Computed values

With r²SCAN+D3(BJ), we obtain for monoclinic H1 La1 O2 (P21/m) a volume of 13.3 Å³ per atom. With LAK, we obtain for CdPbSeTe (P3m1) a theoretical Eg (direct) of 1.591 eV. Experiment gives MgSiO3 (R-3) a highest zone-centre phonon of 802 cm⁻¹ (powder, 293 K, Raman spectroscopy). Calculations on akimotoite (MgSiO3) (R-3) with GGA-PBEsol (remark: without LO-TO splitting) yield a top zone-centre optical mode of 776 cm⁻¹. With r²SCAN, we obtain for MgCa2F6 (P-31m) (-1.5% uniaxial strain along [0001]) a theoretical energy gap of 7.62 eV.